First-principles data

Within DFT-LDA, the molybdenum diphosphide (100) surface (C2/m, monoclinic) (3.7-Å-thick slab) is found to have a theoretical band gap E_g of 0.00 eV. Measurements on bulk MoP2 (orthorhombic Cmc21) find a band gap of 0 eV (metallic, no gap).

the Ge1 Si1 Ti1 (001) surface (C2/c, monoclinic) (4.3-Å-thick slab) was studied in PET-MAD-S 1.6 (machine-learned potential), where its E_surf equals 1.67 J/m2.

Within GGA-PBE, Ba1 F4 I4 Sr3 (I4mm, tetragonal) (remark: doubtful) is found to have a harmonic mean of the directional hole effective masses of 0.998 m_e.

A neutral vacancy on the N sublattice in w-boron nitride (nitrogen-rich, 48 atoms/cell) was studied in PET-OMat-S (machine-learned potential), where its formation energy equals 5.31 eV.

Within GGA-PBE, the (110) surface of ZrNF (F-43m) (5.5 Å film) is found to have an EA of 2.33 eV.

Within GGA-PBE, the NiAs-type titanium monosulphide (10-10) surface (11.3-Å-thick slab) is found to have a density of electronic states g(E) within roughly 0.2 eV on either side of the Fermi level of 0.877 states/eV per atom.

A neutral O vacancy (site 1 of 2) in Ga3AlO6 (R3) (40-atom cell) was studied in HSE06@PBE, where its theoretical largest energy gap near the Fermi level equals 3.542 eV and its theoretical energy gap between occupied and unoccupied states equals 3.542 eV. Experimentally, Al0.5Ga1.5O3 (alloy, monoclinic beta, C2/m) has a band gap of 5.15 eV (film, XPS energy loss onset).

A two-dimensional crystal of S1 Se1 W1 (P-3m1, trigonal) (1L nanosheet) was studied in r²SCAN (remark: doubtful), where its ionization potential equals 5.24 eV.